r2SCAN+rVV10 predicts that Ac1 Ag1 Bi2 (space group No. 129) has an E_f of -0.68 eV/atom.

r²SCAN predicts that a (010)-oriented surface of calcium hydrosulfide (Ca(SH)2) (space group No. 58) has a surface energy per unit area of 0.40 J m⁻².

HSE06 predicts that Cu2 Mg1 Sn1 Te4 (space group No. 121) has a calculated minimum direct band gap of 0.83 eV and a calculated E_gap with SO coupling of 0.61 eV.

DD-RSH-CAM gives aluminum monosulfide (AlS) (space group No. 160) a calculated E_gap of 2.71 eV.

r²SCAN gives ScFe6Sn6 (space group P6/mmm) a highest magnetic moment on any atom of 2.70 μ_B, a spontaneous magnetization of 0.00 T, a magnitude of the spin polarization at the Fermi level of 0.00 % and an energy by which FM order is favored over the best competing order of -11 meV per magnetic atom.

PBEsol with ACBN0's U's predicts that Br3 Rb1 V1 (space group No. 194) has a mean Hubbard parameter U for the p states of the most electronegative anion (ACBN0) of 5.6 eV.

r²SCAN gives a (100)-oriented surface of N3 O1 Ti4 (space group No. 221) a surface energy per unit area of 1.40 J m⁻².

r²SCAN predicts that a (001)-oriented surface of Ag2 Mg1 Se4 Sn1 (space group No. 111) (remark: may be polar) has a surface energy per unit area of 0.87 J m⁻².

the RPA on formation and cohesion (on r2SCAN's orbitals) gives anti-Ruddlesden-Popper Sr4P2O an atomisation energy per atom within the random phase approximation (RPA) of 3.95 eV/atom and a RPA energy of formation ΔEf of -1.77 eV/atom.

When YCrO3 (Pnma) is measured, the ordered moment is 2.45 μB (orthorhombic perovskite, for Cr, 12 K, neutron powder diffraction). r2SCAN+U predicts that orthorhombic yttrium chromite has a highest magnetic moment on any atom of 2.38 μ_B, a spontaneous magnetization of 0.00 T and an energy by which FM order is favored over the best competing order of -25 meV per magnetic atom.

r2SCAN+rVV10 gives the (100) surface of Gd2Rh2Hg (space group P4/mbm) a surface energy per unit area of 1.44 J m⁻².

the relaxation of a second structure type (r2SCAN+rVV10) gives indium nitride (InN) (space group No. 216) a DFT energy gap change upon transition to the B1 (rock-salt) phase of 0.47 eV and a change in volume ΔV/V0 upon conversion to the B1 (rock salt) phase of -19.2 %.

r²SCAN gives a (112)-oriented surface of B4 Mn2 V1 (space group No. 71) a work function φ of 4.77 eV.

When Co(OH)2 (pink, P-3m1) is measured, the formation enthalpy is -539.7 kJ/mol (298.15 K). r2SCAN+U+rVV10 predicts that Co(OH)2 (space group C2/m) has an E_f of -1.15 eV/atom.

r²SCAN predicts that Pt3 Ta1 (space group No. 123) (non-spin-polarized) has an E_f of -0.74 eV/atom.

r2SCAN+rVV10 predicts that RbNa(OH)2 (space group I4/mcm) has an E_f of -1.45 eV/atom.

r2SCAN+U+rVV10 gives O8 Sn1 Ti3 (space group No. 65) a shear modulus G of 113 GPa and an E-modulus of 291 GPa.

r2SCAN+rVV10 gives Ag2 Cu1 Nb1 Te4 (space group No. 111) an E_f of -0.28 eV/atom.

r²SCAN gives Mg2 O6 Sb1 Sc1 (space group No. 146) a density of 4.71 g/cm^3, an E_compound − E_competing phases of -4 meV per atom and a cohesive energy per atom of 5.45 eV/atom.

In experiments on W2C (phase not stated), the work function is 4.58 eV (Richardson value, A = 190 A/cm2K2, thermionic emission). r²SCAN predicts that a (21-31)-oriented surface of ε-Fe2N-type ditungsten carbide has a work function φ of 4.36 eV.

r2SCAN+rVV10 gives Ca3 P1 Sb1 (space group No. 221) an E_f of -1.17 eV/atom.

r²SCAN gives Fe3 Nb4 (space group No. 191) an E_f of -0.01 eV/atom.

r²SCAN predicts that Mg2Pt (space group I4/mcm) has a magnetization M of 0.00 μB per atom.

HSE06 gives La1 Li3 S3 (space group No. 148) a calculated E_gap of 3.94 eV.

r²SCAN gives Er2 Fe3 Ga1 (space group No. 166) a bulk modulus B of 94 GPa.

r²SCAN predicts that Fe3Rh4Ge (space group P4/mmm) has a stabilisation energy of non-collinear magnetic order with respect to the lowest-energy collinear order of 4.3 meV per magnetic atom, a noncollinear stabilization energy with the crystal structure held fixed of 4.6 meV per magnetic atom, a noncoplanar stabilization energy relative to the most stable coplanar or collinear spin configuration of 0.0 meV per magnetic atom, an E(trial's own order) − E(lowest order found, collinear or not) of 4.3 meV per magnetic atom and a stabilisation of the most favourable collinear or non-collinear magnetic structure with respect to FM of 6 meV per magnetic atom.

LDA predicts that a (11-23)-oriented surface of Au1 Ge1 Sc1 (space group No. 186) has a surface energy per unit area of 1.58 J m⁻².

HSE06 predicts that Ca6N3HBr2 (space group P-3m1) has a calculated minimum direct band gap of 3.31 eV.

r²SCAN gives S1 Se3 Zn4 (space group No. 160) a magnetization M of 0.00 μB per atom.

In experiments on SiP2 (phase not stated), the bulk modulus is 128.4 GPa (298 K). r2SCAN+rVV10 predicts that orthorhombic silicon diphosphide (space group No. 55) has a bulk modulus B of 26 GPa.

r²SCAN predicts that shandite-type Pd3Tl2S2 has a volume per atom of 20.2 Å3/atom.

Experimentally, InP (F-43m) has a surface energy of 0.86 J/m² (single crystal, (110) face, indentation bend fracture). r²SCAN predicts that a (311)-oriented surface of rock-salt indium phosphide (space group No. 225) (remark: perhaps lowered by a distortion) has a surface energy per unit area of 0.51 J m⁻².